{"compound": "In2Ga2N3Sb", "space_group": "Pm", "method": "PET-OMat-S (machine-learned potential)", "volume [A^3/atom]": 17.6}
{"compound": "Ti8CN", "space_group": "No. 225", "method": "r2SCAN", "volume [A^3/atom]": 14.7}
{"compound": "CsBr2", "space_group": "No. 12", "method": "r2SCAN", "volume [A^3/atom]": 45.2}
{"compound": "In2SeS", "space_group": "No. 160", "method": "rev-vdW-DF2", "volume [A^3/atom]": 28.2}
{"compound": "Ca2Co4B4ON", "space_group": "No. 65", "system": "uniaxial strain ε = +1.2% along [100]", "method": "CHGNet 0.3.0 (machine-learned potential)", "volume [A^3/atom]": 10.7}
{"compound": "Al4N3As", "space_group": "No. 166", "method": "SOGGA", "volume [A^3/atom]": 10.7}
{"compound": "Sr3V2O8", "space_group": "No. 166", "observed": "volume 14.10 Å³/atom (diffraction)", "method": "HISS+SOC", "volume [A^3/atom]": 13.9}
{"compound": "HfIn2Sn", "space_group": "No. 119", "method": "PET-OMat-S (machine-learned potential)", "volume [A^3/atom]": 23.1}
{"compound": "BaCu2P4", "space_group": "No. 139", "method": "PBEsol", "volume [A^3/atom]": 18.5}
{"compound": "ZnSeF", "space_group": "No. 5", "system": "+2.4% (001) biaxial strain", "method": "MACE-MPA-0+D3(BJ) (machine-learned potential)", "volume [A^3/atom]": 20.8}
{"compound": "HfZrCo2Zn", "space_group": "No. 44", "system": "uniaxial strain ε = +0.75% along [010]", "method": "PBEsol", "volume [A^3/atom]": 15.2}
{"compound": "YbCo2", "space_group": "I41/amd", "observed": "YbCo2 (Fd-3m): volume 15.04 Å³/atom (diffraction)", "method": "MACE-MPA-0 (machine-learned potential)", "volume [A^3/atom]": 14.9}
{"compound": "Sr3OS2", "space_group": "No. 164", "method": "PBEsol", "volume [A^3/atom]": 23.0}
{"compound": "In2Ga3Sb3As2", "space_group": "No. 160", "method": "r2SCAN", "volume [A^3/atom]": 28.8}
{"compound": "AgAuInAlS2Se2", "space_group": "No. 5", "method": "PBEsol", "volume [A^3/atom]": 23.7}
{"compound": "Au5Ag", "space_group": "P4/mmm", "method": "EAM (force field)", "volume [A^3/atom]": 16.9}